First-principles data

| compound | space group | case | measured | functional | remark | result |
|---|---|---|---|---|---|---|
| BaSr2O3 | P-3m1, no. 164 | (10-13)-oriented surface | - | r2SCAN | - | specific surface energy 0.65 J/m^2 |
| Zr2GeO6 | P21/c, no. 14 | - | - | r2SCAN | - | calculated E_g^dir 4.69 eV |
| MgFe3O4 | P2/m, no. 10 | - | - | r²SCAN+U | - | magnetic moment per atom 0.00 μB per atom |
| FeO | P21/c, no. 14 | - | - | a test of r²SCAN+U's magnetic order (no splitting calculated) | not an altermagnet | average altermagnetic splitting ⟨ΔE⟩ from HSE06 0.000 eV |
| IrP2O5 | C2/c, no. 15 | - | - | r²SCAN+rVV10 | - | calculated E_g^dir 1.92 eV |
| Sb2Po2Se | P-3m1 | - | - | r²SCAN+D4 | - | mass density 7.52 g/cm3; E_compound − E_competing phases -10 meV/atom; total density of states (TDOS) at E_F 0.00 per eV per atom |
| LiSm2YTe5 | C2/m, no. 12 | - | - | r²SCAN+rVV10 | - | mass density 5.82 g/cm3; E_compound − E_competing phases 17 meV/atom |
| VO2 | Pca21 | - | VO2 (P21/c): volume 9.79 Å³/atom (diffraction) | r²SCAN+U | - | V/N 9.8 Å³/atom |
| MnFeGa2Rh4O12 | P-6m2, no. 187 | - | - | r²SCAN+U | - | maximum magnetic moment on an individual atom 3.70 μB; magnetic polarization J 0.00 T; ferromagnetic stabilization energy relative to the lowest competing magnetic order -168 meV per magnetic atom |
| Tl3In2O5(OH)5 | Pm | - | - | DD-r²SCANH with spin-orbit coupling | - | smallest vertical gap relative to the band gap E_g, both from DD-r2SCANH 0.00 eV |
| Zr5TiN2 | C2, no. 5 | - | - | r2SCAN | - | magnetic moment per atom 0.00 μB per atom |
| Pb3O2 | Pmmn, no. 59 | - | - | r²SCAN+rVV10 | - | E_f -1.00 eV per atom |